First-principles data

According to DFT (PBE), Al$_{6}$PAs$_{3}$Sb$_{2}$ (P3m1, #156) has a V/N of 19.9 Å³ per atom.

At the PET-OMat-S (machine-learned potential) level, CrV$_{3}$O$_{8}$ (C2/m, #12) shows a V/N of 10.3 Å³ per atom.

At the DFT (PBE) level, W$_{6}$BaO$_{18}$ (P6mm, #183) shows a density of electronic states g(E) within roughly 0.4 eV on either side of the Fermi level of 0.162 states/eV per atom.

According to DFT (PBE), TiTaAl4 (F222) has a V/N of 16.8 Å³ per atom.

At the DFT (PBE) level, HfZrO4 (P-4m2) (+2% uniaxial strain along [100]) shows a V/N of 11.5 Å³ per atom.

At the BLYP level, a sheet of WAsBr (+2% biaxial strain in its plane) (remark: doubtful) shows an E$_{vac}$ − E$_{CBM}$ of 4.76 eV.

According to DFT (PBE), ordered In$_{0.5}$Al$_{0.5}$As$_{0.5}$P$_{0.5}$ (Pmm2, #25) (-1% axial strain in the [100] direction) has a V/N of 24.7 Å³ per atom.

At the LDA+U level, ordered Mg$_{0.5}$Zn$_{0.5}$O (P4/mmm, #123) (+1.5% (001) biaxial strain) shows a V/N of 9.4 Å³ per atom.

At the DFT (PBE) level, NiCoGeSi (P2$_{1}$, #4) (+2.4% axial strain in the [100] direction) shows a first-shell Co bond distance (max.) of 2.903 Å and a mean lateral strain ε$_{lat}$ of -0.795 %.

At the r2SCAN meta-GGA level, SnCdO2 (P4mm) (remark: doubtful: it includes the strain energy of another functional's geometry) shows a formation enthalpy of -1.11 eV/atom.

At the HSEsol level, an atomically thin sheet of ScSbSe$_{2}$Te (biaxial in-plane strain ε = +1%) shows a calculated VBM–CBM gap of 1.49 eV.

According to PET-OMat-S+D3(BJ) (machine-learned potential), ScLaB$_{2}$S$_{6}$ (R-3, #148) has an elastic stiffness constant C$_{44}$ of 12.06 GPa, a Poisson's ratio (Hill) of 0.419, a longitudinal acoustic velocity (polycrystalline average) of 5.162 km/s, an aggregate shear-wave velocity V$_{S}$ of 1.922 km/s and a θ$_{D}$ from elastic constants of 233.6 K.

According to DFT (PBE), YKS$_{2}$ (R-3m, #166) (under 2 GPa) has a lattice constant a of 3.996 Å, a c-axis lattice parameter of 21.67 Å, a volumetric mass density of 3.194 g/cm^3, a mean nearest-neighbour distance of 2.842 Å, a minimum distance from K to its nearest neighbors of 3.139 Å and a first-shell K bond distance (max.) of 3.139 Å. In the lab, YKS2 (NaFeO2 type, R-3m) at ambient pressure shows a = 4.022, c = 21.856 Å.

According to DFT-LDA, Al$_{3}$InC$_{3}$ (P-6m2, #187) has a formation enthalpy of 0.32 eV/atom.

At the vdW-DF-cx level, WSSe (P-6m2, #187) (-1% (0001) biaxial strain) shows an electron effective mass of 0.45 m0.

According to DFT (PBEsol), ordered LiCd$_{0.5}$Zn$_{0.5}$P (R3m, #160) (+2% (0001) biaxial strain) has a lattice constant a of 4.227 Å, a c-axis lattice parameter of 20.17 Å, a volumetric mass density of 4.048 g/cm^3, a mean nearest-neighbour distance of 2.494 Å, a minimum distance from P to its nearest neighbors of 2.426 Å and a first-shell P bond distance (max.) of 2.662 Å.

At the PBE+D3(BJ) level, In$_{2}$ZnSe$_{4}$ (C2, #5) shows a V/N of 27.0 Å³ per atom. When In2ZnSe4 (I-4) is measured, the volume is 26.60 Å³/atom (diffraction).

At the DFT-LDA level, InLiTl$_{2}$Cl$_{6}$ (P-3m1, #164) shows a calculated VBM–CBM gap of 3.29 eV.

At the DFT (PBE) level, half-Heusler CoTiSb shows a total (electronic + ionic) dielectric constant of 31.7.

According to PET-OMat-S (machine-learned potential), zeta′-SnAu$_{5}$ (-0.75% (0001) biaxial strain) has a V/N of 18.8 Å³ per atom. In the lab, unstrained SnAu5 (R32) shows a volume of 17.88 Å³/atom (diffraction).

At the DFT (PBEsol) level, ordered Hg$_{0.5}$Zn$_{0.5}$Te (P3m1, #156) shows a V/N of 31.2 Å³ per atom.

At the DFT (PBEsol) level, Cu2GeO2 (C2/c) (remark: doubtful) shows a hole conductivity effective mass (directional harmonic mean) of 1.345 m0.

At the DFT (PBE) level, WZ InP shows a B$_{0}$ of 60 GPa. Measurements on InP (cubic, F-43m) find a bulk modulus of 71 GPa.

At the DFT (PBEsol) level, β-Si$_{3}$N$_{4}$ (P6$_{3}$/m, #176) (+2.25% (0001) biaxial strain) (remark: doubtful) shows a hole conductivity effective mass (directional harmonic mean) of 8.890 m0.

At the MACE-MPA-0 (machine-learned potential) level, OsTiSr$_{2}$S$_{6}$ (I4/m, #87) shows a G$_{VRH}$ of 27.28 GPa, a Young's modulus (Voigt–Reuss–Hill average) of 73.26 GPa, an elastic stiffness constant C$_{11}$ of 120.2 GPa, an elastic stiffness constant C$_{12}$ of 58.70 GPa, an elastic stiffness constant C$_{13}$ of 60.39 GPa and an elastic stiffness constant C$_{33}$ of 102.0 GPa.

At the DFT (PBE) level, VTaLi$_{2}$O$_{6}$ (R-3, #148) (cell parameters taken from Li$_{2}$TaPO$_{6}$) shows an electron effective mass of 0.66 m0.

At the CHGNet 0.3.0 (machine-learned potential) level, 4H-Si shows a V/N of 20.3 Å³ per atom. Experiment gives Si (Fd-3m) a volume of 20.02 Å³/atom (298 K, diffraction).

According to DFT (PBEsol), Cu$_{3}$NbTi (I4mm, #107) has a formation enthalpy of 0.02 eV/atom.

At the DFT (PBE) level, ScN (P63/mmc) (started as NiAs type) shows a volumetric mass density of 4.131 g/cm^3, a mean nearest-neighbour distance of 2.282 Å, a lattice constant a of 3.150 Å, a c-axis lattice parameter of 5.517 Å and a shortest interatomic distance involving Sc of 2.282 Å. In the lab, ScN (cubic, Fm-3m) shows a density of 4.21 g/cm³ (theoretical (fully dense) density).

At the r2SCANh level, NaPF$_{6}$ (Fm-3m, #225) shows a calculated minimum vertical band gap of 9.264 eV.

According to PET-OMat-S (machine-learned potential), TiSi$_{5}$C$_{5}$Sn (P3m1, #156) (remark: doubtful: it includes the strain energy of another functional's geometry) has a formation enthalpy of -0.08 eV/atom.

According to GFN1-xTB (tight binding), SnW$_{3}$S$_{7}$Se (P3m1, #156) has an electron effective mass of 1.20 m0.